Computed values

Q: What does r2SCAN meta-GGA give for Ca6LiN3Na2Se3 (C2/m, #12) (-1.5% biaxial strain in the (100) plane)?
A: The a-axis lattice constant is 11.14 Å, the cell length b is 6.646 Å, the cell length c is 7.913 Å, the theoretical density is 3.256 g/cm3, the average nearest-neighbor distance is 2.401 Å and the min. Na–1NN distance is 2.284 Å.

Task: estimate the GW (G₀W₀@PBE) result for Ge2SSe (Pmn21).
Answer: calculated band gap 1.31 eV
As measured, Ge2SSe (alloy, Pnma) has a band gap of 1.38 eV (polarised absorption and photoreflectance).

Q: What does HSE06 hybrid DFT give for chromium copper telluride (CrCu3Te4) (P-43m, #215)?
A: The calculated band gap is 0.00 eV.

Q: What does MACE-MPA-0+D3(BJ) (machine-learned potential) give for calcium bismuth zirconium oxide (CaBi2ZrO6) (R3, #146)?
A: The formation energy from the elements is -2.46 eV per atom.

Q: What does HSE06+BSE give for Ca2O8Si3 (C2/m, #12)?
A: The binding energy of the first direct exciton is 0.754 eV, the photon energy of the first optically allowed exciton resonance is 5.908 eV and the index of refraction n at a wavelength of 589 nm accounting for electron-hole attraction is 1.768.

Task: estimate the r2SCAN meta-GGA result for indium gallium nitride (In3Ga2N5) (C2/m, #12).
Answer: theoretical density 8.054 g/cm3, average nearest-neighbor distance 2.184 Å, a-axis lattice constant 10.58 Å, cell length b 3.165 Å, cell length c 7.807 Å and lattice angle β of the conventional cell 119.2 °

Q: What does r²SCANh give for CuGaO2 (Pna21) (remark: doubtful)?
A: The calculated lowest direct band-gap energy E_dir is 0.648 eV.
Experiment gives it a band gap of 1.47 eV (powder, diffuse reflectance absorption edge).

Q: What does r2SCAN meta-GGA give for CoSn2 (I4/mcm) (-0.75% uniaxial strain along [001])?
A: The volume per atom is 18.0 Å3/atom.
Measurements on unstrained CoSn2 (I4/mcm) find a volume of 18.42 Å³/atom (diffraction).

Q: What does optB88-vdW give for C24H16S2 (P2_1/c, #14) (at 2 GPa)?
A: The calculated lowest direct band-gap energy E_dir is 1.763 eV.

Q: What does BEEF-vdW give for the Ti-Cu compound Ti3Cu5 (Cmmm, #65)?
A: The N(E) within ~0.2 eV of EF is 1.204 states/eV per atom.

Task: estimate the GGA-PBEsol result for Sc2GeTe (P3m1) (P3m1 order with 38% unlike pairs).
Answer: N(E) within ~0.4 eV of EF 0.451 states/eV per atom and energy difference ΔE with respect to the P63/mmc ordered configuration 125.4 meV per atom

Q: What does r2SCAN meta-GGA give for the Ti-V-Ni compound Ti2VNi3 (R-3m, #166)?
A: The calculated band gap is 0.00 eV.

Q: What does HSE06+D3(BJ) give for Sb4Se3 (R-3m) (-1.5% biaxial strain in the (0001) plane)?
A: The volume per atom is 26.0 Å3/atom.

Task: estimate the HSE12 result for C6H8I4Hg2N2 (P-1, #2) (at 4 GPa).
Answer: calculated band gap 2.85 eV

Task: estimate the HSE06 hybrid DFT result for Mg2Sc2Pd3Pt9 (Cm) (Cm order with 33% unlike pairs).
Answer: N(E) within ~0.4 eV of EF 0.610 states/eV per atom

Q: What does GGA-PBEsol give for mercury telluride (HgTe) (P4_2/mnm, #136)?
A: The theoretical density is 7.447 g/cm3, the average nearest-neighbor distance is 2.792 Å, the a-axis lattice constant is 7.976 Å, the cell length c is 4.601 Å and the mean distance d_avg of the 4 nearest atoms from the Hg site is 2.831 Å.
When HgTe (F-43m) is measured, the density is 8.17 g/cm³.